* HfSnSe in P4/nmm: r²SCAN+rVV10 atomic volume 21.5 A^3/atom
* InAl$_{4}$N$_{2}$P$_{3}$ in R3m, No. 160: DFT-r2SCAN atomic volume 17.2 A^3/atom
* Cu$_{2}$CdSiSeSTe$_{2}$ in P1, No. 1: MACE-MPA-0 (machine-learned potential) atomic volume 25.1 A^3/atom
* LiAu$_{2}$ZnAl in P3m1, No. 156: DFT (LDA) D(E) averaged from about 0.2 eV below to about 0.2 eV above E$_{F}$ 0.289 states/eV per atom
* Ti$_{2}$CO in R3m, No. 160: DFT (LDA) ΔE$_{f}$ -2.01 eV/atom
* barium metavanadate in Pbam, No. 55: DFT-HSE06 ΔE$_{f}$ -2.61 eV/atom [experiment: BaV2O6 (C222): formation enthalpy -2280 kJ/mol (298 K, thermochemical tables)]
* Cs$_{2}$LiAlCl$_{6}$ in Fm-3m, No. 225: PET-OMAD-S+D3(BJ) (machine-learned potential) ΔE$_{f}$ -2.00 eV/atom
* BeMg$_{3}$S$_{4}$ in I-42m, No. 121: DFT (LDA) calculated direct gap E$_{g}$,dir 3.341 eV
* Ga$_{2}$Sc$_{2}$AlN$_{5}$ in R3m, No. 160, external pressure of 3 GPa: DFT-PBEsol atomic volume 9.8 A^3/atom
* HfTaMo$_{2}$C$_{4}$ in Cmmm, No. 65: DFT-r2SCAN D(E) averaged from about 0.2 eV below to about 0.2 eV above E$_{F}$ 0.411 states/eV per atom
* YInS3 in Pnma: DFT-r2SCAN calculated direct gap E$_{g}$,dir 2.129 eV
* BeHgZnS3 in Imm2: AFQMC atomization energy per atom 3.195 eV/atom
* HfZrAuZn in P4mm, No. 99: DFT-PBEsol frequency of the lowest Γ-point optical mode (negative values denote imaginary frequencies) 86.77 cm^-1
* Rb$_{2}$Zn$_{2}$OSe$_{2}$ in C2/m, No. 12, under uniaxial strain of -2% in the [100] direction: DFT-r2SCAN largest O–ligand distance in the first coordination shell 1.877 Å, mean lateral strain ε$_{lat}$ 0.508 %
* Sr$_{2}$AuAl in R3m, No. 160: HISS+SOC atomic volume 36.2 A^3/atom
* AuAlSe$_{2}$ in P4$_{2}$/m, No. 84: DFT-PBEsol static ε$_{r}$ 7.3
* HfV$_{3}$C$_{4}$ in Pmm2, No. 25: DFT-PBEsol (remark: without LO-TO splitting) highest optical phonon frequency at Γ 715 cm^-1
* WRu$_{2}$Zn in Fm-3m, No. 225, external pressure of 5 GPa: DFT-PBEsol atomic volume 13.6 A^3/atom
* PbSn in R-3m, No. 166, under uniaxial strain of -3% in the [1-100] direction: DFT-r2SCAN c-axis length 47.12 Å, crystal density 7.072 g/cm3, ⟨d$_{NN}$⟩ 2.891 Å, shortest center-to-vertex distance in the Sn coordination polyhedron 2.840 Å, largest Sn–ligand distance in the first coordination shell 2.925 Å, mean lateral strain ε$_{lat}$ 0.934 %
* Sc2AsO2 in I4/mmm: DFT-r2SCAN D(E) averaged from about 0.2 eV below to about 0.2 eV above E$_{F}$ 0.127 states/eV per atom
* In$_{3}$AlP$_{3}$As in Amm2, No. 38: GAM (remark: doubtful: the reference from which the result counts may be unsound) ΔE$_{f}$ -0.04 eV/atom
* Li2Ta2SeS3 in P3m1, -0.75% uniaxial strain along [1-100]: DFT-r2SCAN static ε$_{r}$ 14.2
* Nb$_{4}$Rh in I4/m, No. 87: DFT-PBEsol ΔE$_{f}$ -0.20 eV/atom
* BaLu2O4 in Fd-3m: MS0 ΔE$_{f}$ -3.46 eV/atom
* ordered Sr$_{0.75}$Ba$_{0.25}$S in Cmmm, No. 65: PBEsol on HSE06 bands with spin–orbit coupling isotropically averaged electron mobility μ$_{e}$ at 300 K 44.39 cm2/V·s
* SrAuZn$_{2}$Ge in I4mm, No. 107: DFT-PBEsol bulk modulus B 74 GPa
* Ta$_{2}$VB$_{4}$ in Immm, No. 71: SevenNet-l3i5 (machine-learned potential) ΔE$_{f}$ -0.74 eV/atom
* Au$_{2}$CdSnTe$_{4}$ in I-42m, No. 121: DFT-HSE06 calculated band gap 0.00 eV
* H$_{4}$NI in P4/nmm, No. 129: BEEF-vdW atomic volume 15.3 A^3/atom
* Ru2PdPtO8 in Immm: DFT-r2SCAN atomic volume 10.6 A^3/atom
* CaNi$_{4}$O$_{8}$ in R-3m, No. 166, +0.5% (0001) biaxial strain: SevenNet-l3i5 (machine-learned potential) atomic volume 12.3 A^3/atom
* Na$_{2}$TiO$_{3}$ in C2/c, No. 15: DFT-PBEsol (remark: without LO-TO splitting) highest optical phonon frequency at Γ 785 cm^-1